Calculated properties

Crystal; Symmetry; Theory; Remark; Formation energy [eV per atom]; experimental value
Pt₃S₂Se₈Ta₂; C2/m, #12; r2SCAN+D3(BJ)-ATM; doubtful: it includes the strain energy of another functional's geometry; -0.63; -
CaCuPdZn; R3m, #160; r2SCAN+D3(BJ); -; -0.38; -
MgS₃Sr₂; P-3m1, #164; LDA; doubtful: it includes the strain energy of another functional's geometry; -2.13; -
C40 NbSi₂; -; PBEsol; -; -0.66; formation enthalpy -161 kJ/mol (give or take 0.017, at 298 K)
AuNiSr₃; C2/m, #12; BEEF-vdW; doubtful: it includes the strain energy of another functional's geometry; -0.34; -
ordered SnGeSe₁.₇₅S₁.₂₅; P1, #1; r2SCAN+rVV10; -; -0.42; -
MnSiSr; P4/nmm, #129; LDA; doubtful: it includes the strain energy of another functional's geometry; -0.27; -
AlInS₃; Cmc2₁, #36; TM; doubtful: it includes the strain energy of another functional's geometry; -0.90; -
MnO₈Sb₂V; Cmmm, #65; SOGGA; doubtful: it includes the strain energy of another functional's geometry; -1.70; -
NiRuSi; Pnma, #62; HSE06; doubtful: it includes the strain energy of another functional's geometry; -0.59; -
ordered Cd₀.₄Hg₀.₂Zn₀.₄S; Cm, #8; r2SCAN+D3(BJ)-ATM; -; -0.79; -
Nb₂Ni₉Ti₂Zr₂; P1, #1; BEEF-vdW; doubtful: it includes the strain energy of another functional's geometry; -0.24; -